DFT results

When o-Hf0.5Zr0.5O2 (Pca2₁, polar) ((111) film, in-plane biaxial strain +3%, a single quasi-random Hf16Zr16O64 configuration) is calculated with r²SCAN+rVV10 (remark: not checked against measurements), the unit-cell dimension a is 5.324 Å, the unit-cell edge b is 5.105 Å and the unit-cell dimension along the c axis is 5.112 Å.
When TiO2 (rutile) ((100) film at +2% biaxial strain, space group Pnn2, the ideal rutile cell's axes) is calculated with DFT (PBEsol) (remark: not checked against measurements), the length of lattice vector a is 4.495 Å, the cell parameter along the b axis is 4.685 Å, the length of lattice vector c is 2.998 Å and the volume per f.u. is 31.57 Å3.
When ε-Cu3Sn in Pmmn (axes a < c < b) is calculated with r2SCAN meta-GGA, the length of lattice vector a is 4.283 Å, the unit-cell edge length b is 5.469 Å and the length of lattice vector c is 4.788 Å. When Cu3Sn (Pmmn) is measured, a = 4.32, b = 5.49, c = 4.74 Å (diffraction, on the paper's own axes).
When polar orthorhombic (Pca21) Hf0.5Zr0.5O2 with Er on 6.25% of the cation sites and compensating vacancies on 1.56% of the O sites ((001) film at -2% biaxial strain, one quasi-random Hf15Zr15Er2O63 cell) is calculated with DFT (PBEsol) (remark: not checked against measurements), the unit-cell dimension a is 5.147 Å, the unit-cell edge b is 4.948 Å and the unit-cell dimension along the c axis is 5.154 Å.
We ran DFT-LDA on Ga-doped rocksalt Al0.75Sc0.25N with 33.3% of the cation sites substituted (relaxed lattice parameters and positions (zero stress), one Al20Ga16Sc12N48 SQS, no configurational averaging) and found that its unit-cell dimension a is 4.190 Å.
When w-AlN with 6.25% Hf and 2.08% compensating vacancies on the cation sublattice ((0001) film, in-plane biaxial strain -1%, a single quasi-random Al44Hf3N48 configuration) is calculated with r²SCAN+rVV10 (remark: not checked against measurements), the unit-cell dimension a is 3.107 Å and the unit-cell dimension along the c axis is 5.027 Å.
When zinc- and vanadium-codoped wurtzite AlN, with 8.33% and 4.17% of cation sites occupied, respectively (relaxed lattice parameters and positions (zero stress), one Al42Zn4V2N48 SQS, no configurational averaging) is calculated with HSE06 hybrid DFT (remark: not checked against measurements), the unit-cell dimension a is 3.121 Å and the unit-cell dimension along the c axis is 4.995 Å.
We ran r2SCAN meta-GGA on Lu-doped rocksalt GaN with 25% of the cation sites substituted (relaxed lattice parameters and positions (zero stress), one Ga36Lu12N48 SQS, no configurational averaging) (remark: not checked against measurements) and found that its unit-cell dimension a is 4.407 Å.
When w-Al0.67Sc0.33N:(Ca,O) with Ca substituting 4.17% of cations and O substituting 4.17% of anions (relaxed lattice parameters and positions (zero stress), one Al30Sc16Ca2N46O2 SQS, no configurational averaging) is calculated with r2SCAN meta-GGA (remark: not checked against measurements), the unit-cell dimension a is 3.303 Å and the unit-cell dimension along the c axis is 4.977 Å.
We ran DFT-LDA on wurtzite AlN with B on 8.33% of the cation sites ((0001) film at 0% biaxial strain, one quasi-random Al44B4N48 cell) (remark: not checked against measurements) and found that its unit-cell dimension a is 3.046 Å and its unit-cell dimension along the c axis is 4.876 Å.
We ran r2SCAN meta-GGA on rock salt Al0.67Sc0.33N with P on 8.33% of the anion sites (relaxed lattice parameters and positions (zero stress), one Al32Sc16P4N44 SQS, no configurational averaging) (remark: not checked against measurements) and found that its unit-cell dimension a is 4.327 Å.
When calcium- and hafnium-codoped wurtzite AlN, with 8.33% and 8.33% of cation sites occupied, respectively ((0001) film, in-plane biaxial strain -1%, a single quasi-random Al40Ca4Hf4N48 configuration) is calculated with DFT (PBEsol) (remark: not checked against measurements), the unit-cell dimension a is 3.178 Å and the unit-cell dimension along the c axis is 5.087 Å.